Crystal & Symmetry & System & measured & Method & Remark & Result \\
\hline
Al$_{2}$Fe$_{3}$Mn & P$\bar{3}$m1 & - & - & SevenNet-l3i5 (machine-learned potential) & without LO-TO splitting & highest-frequency Γ mode without LO–TO splitting 394 cm⁻¹ \\
ordered In$_{0.8}$Ga$_{0.2}$N & I4/m & +0.8% [100] uniaxial strain & - & MACE-MPA-0 (machine-learned potential) & - & volume 12.4 Å³/atom \\
high-pressure clinoenstatite (magnesium metasilicate) & - & -1% isotropic strain within the (100) plane & unstrained MgSiO3 (enstatite): refractive index = 1.66 (at 589 nm, single listed value) & revTPSS & - & lowest photon energy hν with α ≥ 10 μm⁻¹ 6.602 eV; R at 589 nm 7.076 %; real refractive index (589 nm) 1.725; imaginary part of the refractive index at 589 nm 0.000; real refractive index (193 nm) 2.005; imaginary part of the refractive index at 193 nm 0.122 \\
Zr$_{5}$Sc & Cm & at p = 1 GPa & - & OFR2 & doubtful: the average over energy may be far from the value at the Fermi level itself, and can even change the other way & DOS near E$_{F}$ (about ±0.2 eV) 0.742 states/eV per atom \\
rock-salt columbium carbide & - & - & shear modulus = 182 GPa, Young's modulus = 580 GPa, C11 = 620 GPa (rock salt, single crystal), C12 = 200 GPa (rock salt, single crystal), C44 = 150 GPa (rock salt, single crystal), Poisson's ratio = 0.21 (fcc) & MACE-MPA-0 (machine-learned potential) & - & modulus of rigidity (Hill average) 176.4 GPa; VRH Young's modulus 450.1 GPa; C11 663.6 GPa; C12 170.2 GPa; C44 140.6 GPa; ν$_{VRH}$ 0.276 \\
CuAuRb$_{2}$Se$_{2}$ & C2/m & - & - & r2SCAN & without LO-TO splitting & highest-frequency Γ mode without LO–TO splitting 310 cm⁻¹ \\
lead metastannate & P4/mbm & - & PbSnO3 (Fd-3m): band gap = 2.8 eV (powder, UV-vis diffuse reflectance) & r2SCAN & - & calculated minimum direct energy gap 3.125 eV \\
nickel diselenide & C2/m & - & - & r2SCAN & - & DOS near E$_{F}$ (about ±0.2 eV) 0.530 states/eV per atom \\
ZrNa$_{2}$SeO$_{6}$ & R$\bar{3}$ & - & - & HSE06+BSE & - & binding energy E$_{bind}$ of the lowest momentum-direct exciton 0.528 eV; 589 nm refractive index with excitonic contributions included 2.035 \\
NiSc$_{5}$Mg$_{4}$ & P4/mmm & +2% [001] uniaxial strain & - & r2SCAN & - & DOS near E$_{F}$ (about ±0.2 eV) 0.853 states/eV per atom; E$_{strain}$ 1.157 meV/atom; uniaxial stress σ (positive in tension) 0.828 GPa \\
Cu$_{4}$NbHf$_{3}$ & P4/mmm & - & - & WC & - & calculated band gap 0.00 eV \\
Sn$_{4}$Se$_{3}$SC$_{4}$N$_{4}$F$_{4}$ & Pm & -1.5% isotropic strain within the (001) plane & - & evGW0@r2SCAN & - & calculated minimum direct energy gap 4.614 eV \\